{"compound": "YLuZn17", "space_group": "R3m, no. 160", "method": "r²SCAN", "volume [A^3/atom]": 15.4}
{"compound": "CuSe", "space_group": "F-43m", "system": "(110) surface, 3.8 Å film", "method": "r²SCAN", "work function Φ [eV]": 5.83}
{"compound": "Nb2Mo2Ge3Si5", "space_group": "Amm2, no. 38", "method": "r²SCAN", "DOS within ~0.4 eV of E_F [states/eV per atom]": 0.283}
{"compound": "ditantalum silicide (Ta2Si)", "space_group": "I4/mcm, no. 140", "system": "(101) facet, 5.8 Å film", "method": "LDA", "work function Φ [eV]": 4.18}
{"compound": "zinc-blende GaN", "space_group": "F-43m", "method": "PET-OMAD-S (machine-learned potential)", "Hill shear modulus [GPa]": 99.98, "VRH-averaged elastic modulus E [GPa]": 252.9, "stiffness matrix element C11 [GPa]": 260.4, "stiffness matrix element C12 [GPa]": 138.8, "stiffness matrix element C44 [GPa]": 139.5, "measured": "C11 285 GPa (4.7 K, picosecond acoustics); GaN (F-43m): Young's modulus 293 GPa (film, Berkovich nanoindentation), C12 149 GPa (film, 515 nm, 295 K, surface Brillouin scattering), C44 157.7 GPa (film, 515 nm, 295 K, surface Brillouin scattering); GaN (P63mc): shear modulus 123 GPa (isotropic average of measured elastic constants)"}
{"compound": "CuPt-ordered GaP0.5As0.5", "space_group": "R3m, no. 160", "system": "neutral phosphorus-on-arsenic antisite, 28-atom cell, from the pure elements", "method": "AM05", "remark": "doubtful: it includes the strain energy of another functional's geometry", "formation energy [eV]": -0.09}
{"compound": "rock-salt zirconium nitride", "system": "neutral nitrogen vacancy, 32-atom cell, N-rich", "method": "GGA-PBE", "remark": "doubtful", "formation energy [eV]": 3.15}
{"compound": "delta-AuSn", "space_group": "P63/mmc", "system": "(11-20) surface, 4.3 Å film", "method": "LDA", "work function Φ [eV]": 4.30}
{"compound": "Rb2SnF6", "space_group": "P-3m1", "method": "HSE", "theoretical direct band gap [eV]": 7.572}
{"compound": "2H-tungsten diselenide", "system": "neutral hydrogen interstitial, 24-atom cell, Se-rich", "method": "PBE+D3(BJ)", "formation energy [eV]": 1.07}
{"compound": "Tl2CdSnTe4", "space_group": "I-42m, no. 121", "system": "(100) facet, 4.3 Å film", "method": "PBE0@PBE", "EA [eV]": 4.03}
{"compound": "PdPtSe2S2", "space_group": "P-1, no. 2", "method": "GGA-PBEsol", "conduction-band effective mass [m_e]": 0.57}
{"compound": "Hf2TiS3Se3", "space_group": "Cm, no. 8", "system": "2D sheet, 2 layers", "method": "HSEsol", "IP [eV]": 6.14}
{"compound": "ordered MgS0.6Se0.4", "space_group": "R3m, no. 160", "system": "(11-20) facet, 8.2 Å film", "method": "GGA-PBEsol", "IP [eV]": 6.32}
{"compound": "cubic cadmium sulfide", "space_group": "F-43m, no. 216", "method": "GGA-PBE", "theoretical bandgap [eV]": 1.00, "measured": "band gap 2.53 eV (zincblende)"}
{"compound": "GeSiO4", "space_group": "C2221", "method": "AM05", "theoretical bandgap [eV]": 4.24}
{"compound": "ordered Ge1.5Si1.5N4", "space_group": "R-3m, no. 166", "system": "neutral silicon vacancy (4-fold site), 28-atom cell", "method": "LDA", "remark": "doubtful", "theoretical largest eigenvalue gap in the neighborhood of the Fermi level [eV]": 1.850}
{"compound": "NiCu2Al", "space_group": "R-3m", "method": "GGA-PBEsol", "lattice constant a [Å]": 2.608, "cell length c [Å]": 24.34, "density ρ [g/cm^3]": 7.392, "mean nearest-neighbour distance [Å]": 2.506, "shortest nearest-neighbor distance [Å]": 2.486}
{"compound": "BiSbTe3", "system": "2D sheet", "method": "GGA-PBE", "IP [eV]": 5.08}
{"compound": "Heusler TiRu2Al", "method": "GGA-PBEsol", "DOS within ~0.2 eV of E_F [states/eV per atom]": 0.878, "average v_F [10⁵ m/s]": 3.384}
{"compound": "iridium (Ir)", "system": "(001) facet, 21.1 Å film", "method": "GGA-PBEsol", "surface energy σ [J m⁻²]": 3.24}
{"compound": "ordered Mg0.5Cd0.5O", "space_group": "P4/mmm, no. 123", "system": "(110) facet, 4.6 Å film", "method": "HSE06@PBE", "IP [eV]": 5.38}
{"compound": "In3GaPAs3", "space_group": "R3m, no. 160", "system": "neutral phosphorus vacancy, 32-atom cell, from the pure elements", "method": "MACE-MPA-0+D3(BJ) (machine-learned potential)", "formation energy [eV]": 1.81}
{"compound": "In5Al3AsPSb6", "space_group": "Pm, no. 6", "method": "PET-OMat-S (machine-learned potential)", "K_0 [GPa]": 44}
{"compound": "ordered Cd0.5Hg0.5Te", "space_group": "P-4m2, no. 115", "method": "GGA-PBE", "volume [A^3/atom]": 36.6}
{"compound": "HfZrS2Te2", "space_group": "Pm, no. 6", "system": "2D sheet, 1 layer", "method": "LDA", "remark": "doubtful", "DOS within ~0.2 eV of E_F [states/eV per atom]": 0.217}
{"compound": "Nb2O5", "space_group": "Pmmn", "system": "(010) surface, 6.5 Å film", "method": "r²SCAN", "surface energy σ [J m⁻²]": 0.81}
{"compound": "PtCu5", "space_group": "C2/m, no. 12", "system": "(100) facet, 5.2 Å film", "method": "MEAM (force field)", "surface energy σ [J m⁻²]": 1.26}
{"compound": "MgCd2Zn3O6", "space_group": "P3m1, no. 156", "system": "neutral magnesium-on-zinc antisite (site 2 of 3), 36-atom cell", "method": "PBE+D4", "theoretical largest eigenvalue gap in the neighborhood of the Fermi level [eV]": 0.425, "theoretical energy of the lowest unoccupied state relative to the highest occupied state [eV]": 0.425}
{"compound": "fluorite-type cobalt disilicide", "space_group": "Fm-3m, no. 225", "system": "iron substitutional on cobalt, 1 in 8", "method": "GGA-PBEsol", "DOS within ~0.4 eV of E_F [states/eV per atom]": 0.408}
{"compound": "Nb6AsP5", "space_group": "C2, no. 5", "system": "titanium substitutional on niobium (site 4 of 4), 1 in 30", "method": "GGA-PBEsol", "remark": "doubtful: it includes the strain energy of another functional's geometry", "substitution energy E_sub [eV]": -0.25}
{"compound": "MgCu2-type BaRh2", "system": "lanthanum substitutional on barium, 1 in 8", "method": "r²SCAN", "lattice constant a [Å]": 7.846, "mean distance between the dopant and its 16 nearest neighbours [Å]": 3.217, "atomic volume change ΔΩ/Ω_0 [%]": -0.696}